* NbCrCo (Imma): PBEsol (remark: without LO-TO splitting) maximum zone-center phonon frequency (no LO-TO splitting) 336 cm-1
* Cu₂Si (P6̄2m): r2SCAN intrinsic resistivity at 300 K 16 μΩ·cm
* In₂GaSbAs₂ (Imm2): PBEsol (remark: without LO-TO splitting) maximum zone-center phonon frequency (no LO-TO splitting) 244 cm-1
* B₅N₄Sb (I4̄): r2SCAN cell volume per atom 8 Å³/atom
* ScRhPtPd (Pmmm): PBEsol intrinsic resistivity at 300 K 16 μΩ·cm
* EuSnSeTe (R3̄m): r2SCAN (remark: without LO-TO splitting) maximum zone-center phonon frequency (no LO-TO splitting) 147 cm-1
* TiSi3C4 (P3m1), at 2.5 GPa: PET-OMAD-S (machine-learned potential) κ_l,avg (300 K) 134.7 W m⁻¹ K⁻¹, phonon thermal conductivity perpendicular to the c-axis at room temperature 172.1 W m⁻¹ K⁻¹, κ_L,c(300 K) 59.80 W m⁻¹ K⁻¹, average κ_L at room temperature (isotopically pure) 152.0 W m⁻¹ K⁻¹
* Ca₂RhNiGe₂ (P4̄m2): PBEsol cell volume per atom 19 Å³/atom
* SrSi2 (P63/mmc): PBEsol formation enthalpy -0.4 eV/atom [lab value: SrSi2 (I41/amd): formation enthalpy = -120.9 kJ/mol (298 K, Knudsen effusion mass spectrometry and weight loss)]
* AlB2-type scandium diboride, +3% uniaxial strain along [0001]: PBEsol lowest zone-center optical phonon frequency (negative if imaginary) 400.4 cm-1
* SnSi₉ (I4̄), on the lattice of GeSi9: PET-OMAD-S (machine-learned potential) (remark: without LO-TO splitting) maximum zone-center phonon frequency (no LO-TO splitting) 519 cm-1
* NaGaGeSe₂S₂ (C2): PBEsol cell volume per atom 25 Å³/atom
* Hg₅ZnS₅Te (Cm): r²SCAN0 cell volume per atom 27 Å³/atom
* Mn₂AgAl₃ (P4/mmm): r2SCAN density of states within about 0.4 eV of the Fermi energy 0.402 states/eV per atom, spin polarization around the Fermi energy -11.48 %, maximum site-projected spin moment 2.835 μB
* BaLaCu₂Bi₂ (P3̄m1): HSE06 theoretical band gap E_g 0.0 eV
* LaAg₂Pt₃ (Cmmm): HSE06 theoretical band gap E_g 0.0 eV
* GeBiTe3 (R-3), +3% uniaxial strain along [1-100]: r²SCAN+D3(BJ) strain-induced change in total energy 4.100 meV per atom, uniaxial stress σ (positive in tension) 1.275 GPa
* Ta₃W₂ (R3̄m): PET-OMAD-S (machine-learned potential) (remark: without LO-TO splitting) maximum zone-center phonon frequency (no LO-TO splitting) 180 cm-1
* YGaAl2N4 (Pmm2): GAM total (electronic + ionic) dielectric constant 12
* IrPtAl₂ (Fm3̄m): r2SCAN cell volume per atom 14 Å³/atom
* YSc₃S₄ (Pm3̄m): r2SCAN (remark: doubtful: it includes the strain energy of another functional's geometry) formation enthalpy -2.2 eV/atom
* Ta₂MoRh (P4/mmm): PBEsol C13 174.8 GPa, C33 396.8 GPa, C44 84.38 GPa, ν_VRH 0.343, longitudinal sound velocity v_l (polycrystalline) 5.032 km/s, aggregate shear-wave velocity V_S 2.460 km/s
* Sc₂Ni₈AlIn (Immm): PBEsol formation enthalpy -0.4 eV/atom
* Ga₄AlN₅ (I4̄): PBEsol total (electronic + ionic) dielectric constant 10
* Mg3Sc2Au2Zn (P-4m2): HSE06 theoretical band gap E_g 0.0 eV
* Y₃Ag₂Al (P3̄m1): r2SCAN product of resistivity and electron mean free path along the c direction 28.63 10⁻¹⁶ Ω m²
* vanadous chloride (C2/m): r²SCAN+D3(BJ) maximum site-projected spin moment 2.562 μB
* cupric sulfide (F4̄3m): r²SCAN+rVV10 density of states within about 0.2 eV of the Fermi energy 0.787 states/eV per atom, Fermi-surface average of v_F 5.111 10⁵ m/s
* K₂Na₂TiTe₄ (C222), +2% biaxial strain in the (100) plane, other dimensions held: LDA theoretical minimum direct energy gap 1.286 eV
* In₄Ga₂AlAsSb₆ (Cm): HSE06 (remark: doubtful: it includes the strain energy of another functional's geometry) energy of mixing ΔE_mix (reference states: Ga₆AlAsSb₆ and In₆AlAsSb₆, both in space group Imm2) 6.156 meV per atom
* Pb₂Sn₂S₃Se (Cm): r2SCAN lowest zone-center optical phonon frequency (negative if imaginary) -53.29 cm-1
* TiTaSe (P4/nmm): PBEsol+DMFT largest long-lived d-shell local moment in the paramagnetic state 0.115 μB, largest unscreened (instantaneous) d-shell local moment 1.581 μB, quasiparticle mass renormalization 1.100